First-principles data

Formula; Space group; System; Theory; Remark; Computed band gap [eV]; lab value
W₂S₃Te; Pmn2₁; two-dimensional crystal, 1L; LDA; -; 1.6; -
Ga₂In₃P₃As₂; Imm2; (010)-oriented surface, 8.1 Å thick film; LDA; -; 0.9; -
wurtzite AlAs; P6₃mc; (112̄0)-oriented surface, 10.1 Å thick film; HSE06; -; 2.2; bulk AlAs (zinc blende, F-43m): band gap 2.15 eV (300 K, indirect)
GaInPAs; P3m1; -; HSE06@PBE; -; 0.7; -
Al₃Rh; P6̄m2; (112̄0)-oriented surface, 5.8 Å thick film; PBEsol; -; 0.0; -
fluorite CdF₂; Fm3̄m; -; PBE0@PBE; -; 5.9; band gap 8.0 eV (cubic fluorite)
alpha-cristobalite-like CO₂; -; -; HSE06@PBE; -; 9.0; -
ZnHgCdSe₃; P3m1; (112̄0)-oriented surface, 4.3 Å thick film; HSE06; -; 2.5; -
Cd₂SSe; P3m1; -; HSE06@PBE; -; 1.5; -
beta-AlGaO3; C2/m; (100) surface, 11.8 Å film; LDA; -; 2.8; AlGaO3 (alloy, R-3c): band gap 6.45 eV (film, XPS energy-loss onset)
MoWN₂; Pnnm; (100)-oriented surface, 7.4 Å thick film; PBEsol; -; 0.0; -
bcc Fe; Im3̄m; (111)-oriented surface, 4.0 Å thick film; WC; -; 0.0; bulk Fe (Im-3m): band gap 0 eV (a metal, no gap)
In₂SeS; P3m1; two-dimensional crystal, 3L; r2SCAN+D3(BJ); -; 1.4; -
BiLiPd₂; Fm3̄m; -; PBEsol; -; 0.0; -
thortveitite (Sc₂Si₂O₇); C2/m; -; HSEsol; -; 6.5; -
HgMgSeTe; R3m; (112̄0)-oriented surface, 11.1 Å thick film; HSE06; -; 1.7; -
VTaO₅; P2₁/m; -; HSE06; -; 3.0; -
In₄TeSe₂S; Pm; two-dimensional crystal, 2L; PBE0@PBE; -; 2.2; -
4H-SnS2; P63mc; sheet, 3 layers; PBE+D3(BJ); -; 1.4; bulk SnS2 (4-layer polytype, P63mc): band gap 2.22 eV (optical absorption)
MoSeTe; P3m1; two-dimensional crystal, 2L; HSE06@PBE; -; 1.2; -
Ti₆ZrHfO₁₆; P1; -; PBE; doubtful: the cells may differ in a second way, such as a distortion that only some of them made, so their differences needn't come from the stated change; 2.3; -
Ni; -; (111)-oriented surface, 4.0 Å thick film; revPBE; -; 0.0; bulk Ni (Fm-3m): band gap 0 eV (a metal, no gap)
MgCaSi; Pnma; (001)-oriented surface, 4.1 Å thick film; PBE; -; 0.5; bulk MgCaSi (Pnma): band gap 0.26 eV (photoemission)
Ga3AsSb2; Cmc21; (110) surface, 8.3 Å film; PBEsol; -; 1.1; -
ZrHf₂Se₆; P3̄1m; two-dimensional crystal, 3L; r2SCAN+D3(BJ)-ATM; -; 0.8; -
ZrHf₃S₅Se₃; Pm; two-dimensional crystal, 2L; HSE06@PBE; -; 1.5; -
MgSiN₂; R3̄m; (112̄0)-oriented surface, 8.5 Å thick film; HSE06@PBE; -; 3.7; bulk MgSiN2 (Pna21): band gap 5.6 eV (X-ray emission and absorption)
CsCl-type RhFe; -; (110)-oriented surface, 17.0 Å thick film; PBE; -; 0.0; -
Au; -; (311) slab, thickness ~9 Å, Pt replacing the outermost Au atoms; PBEsol; -; 0.0; -
PdSe2; Pa-3; (010) surface, 9.4 Å film; optB86b-vdW; -; 0.0; PdSe2 (orthorhombic, Pbca): band gap 0.4 eV (polycrystal, thermal gap, p-type)
Al₄GaAs₅; Imm2; (100)-oriented surface, 8.0 Å thick film; HSE06@PBE; -; 1.8; -
ZnCd₂Te₃; I4̄m2; (100)-oriented surface, 4.6 Å thick film; PBE; -; 2.0; -